ZnGe4AsF [Pmma, orthorhombic] by r²SCAN -> net magnetic moment μ 0.0 μ_B/atom
half-Heusler NbFeSb by HSE06 -> theoretical min. direct gap 2.13 eV
YPdGe2 [Immm, orthorhombic] by r²SCAN -> net magnetic moment μ 0.0 μ_B/atom
GaIn3As3Sb at −2% strain by golden rule with model ε(q) on k·p from HSE with spin-orbit coupling, exact exchange interpolated by composition -> log10 of the direct electron-electron-hole Auger recombination coefficient -26.46 cm⁶/s, log10 of the direct Auger recombination coefficient for holes -26.16 cm⁶/s
Cd2P2O7 [C2/m, monoclinic] by PBE0 -> mean atomic volume 13 Å3/atom [observed: Cd2P2O7 (P-1): volume 12.12 Å³/atom (292 K, diffraction)]
KBaPt [Cmcm, orthorhombic] by PBE -> formation energy from the elements -0.4 eV/atom
GaP containing 10^17.05 Zn atoms/cm³, grown at 800 °C and anion richness 0.7 (0 = anion-poor, 1 = anion-rich) by VASP (PBEsol with hybrid band edges) (remark: in holes, at the solubility limit) -> base-10 logarithm of the doping limit per cm³ 18.88
⅓ Cl + ⅓ F + ⅓ H on diamond (111) at +1% strain by VASP (HSE06) -> E_vac − E_VBM 6.79 eV, electron affinity 1.54 eV
NaInS2 [R-3m], interstitial H by r²SCAN, against HSE06's band edges -> depth of the hydrogen interstitial donor level below the conduction band edge 0.24 eV, acceptor level above the VBM 2.56 eV, deepest defect level measured from the nearest band edge 0.24 eV
CoSi2 on Si, type B, 1/3 B in plane 0, doped to 2 × 10²⁰ cm⁻³ by our DFT code (PBE) -> energy barrier for electrons 0.479 eV, ideal work of separation 2.88 J m⁻², depth of the electron chemical potential in the slab's own bands 0.00 eV, log₁₀ ρ_c (p-type) -8.91 Ω cm²
CuSbTe2 [P63mc, hexagonal] by r²SCAN+rVV10 -> theoretical E_g 0.5 eV
Sr3Fe2O5 [Immm] by r²SCAN+U -> mean atomic volume 15 Å3/atom
RbPbF3 [R3c], anion: F by r²SCAN -> ΔE_rxn for hydrolytic decomposition yielding HF 0.89 eV per H₂O
Sm2Al2O5(OH) [Cm, monoclinic], spin-unpolarized by r²SCAN -> mean atomic volume 10 Å3/atom
Li3TaS4 [I-42m, tetragonal] by r²SCAN+rVV10 -> net magnetic moment μ 0.0 μ_B/atom
Ca2CuGaC6 [P-6m2, hexagonal] by r²SCAN -> net magnetic moment μ 0.0 μ_B/atom
SrSiF6 [R-3m, rhombohedral] by r²SCAN -> Wulff-averaged surface energy 0.39 J m⁻², fraction of the Wulff shape covered by the predominant {hkl} family 75 %, Wulff shape flatness 1, elongation of the equilibrium crystal shape 1.94, degree of sphericity of the equilibrium crystal habit 0.85, formation energy of a 5 nm nanoparticle -3.769 eV/atom
Mg2Zr3Zn4 [I4/mmm, tetragonal] by PBE -> net magnetic moment μ 0.0 μ_B/atom
SrSc2O4 [Fd-3m] by r²SCAN -> mean atomic volume 14 Å3/atom
Zn MOF-74 with Mg on 1 of six sites and Cl on its rings by r²SCAN-D4 -> E_bind(PH3) 80.1 kJ mol⁻¹, E_bind(CO2) 56.8 kJ mol⁻¹, diameter of the largest included sphere (D_i) 9.56 Å, pore limiting diameter 8.1 Å
YSbTe [I4/mmm, tetragonal] by r²SCAN+rVV10 -> mass density 6.68 g cm⁻³, ΔE vs. competing phases 24 meV atom⁻¹, E_coh 4.50 eV/atom, density of states at the Fermi energy 0.13 per eV per atom
HfVMoGa4 [I-4m2, tetragonal] by r²SCAN (remark: the magnetic order is undecided) -> maximum atomic magnetic moment μ_max 0.84 μB, saturation magnetization 0.00 T, abs(P(E_F)) 0.0 %, magnetic energy difference ΔE = E_other − E_FM (lowest-energy other order) -1 meV per magnetic atom
germanium in silicon (001) strained by +4% and exposed to antimony at Δμ = −0.03 eV by r²SCAN -> surface energy (E_surf) 0.304 J m⁻², average surface stress f 0.242 N/m, phase-boundary distance 1 eV, energy change on segregation -0.0528 eV
Na3YBr6 [P21/c, monoclinic] by r²SCAN+rVV10 -> net magnetic moment μ 0.0 μ_B/atom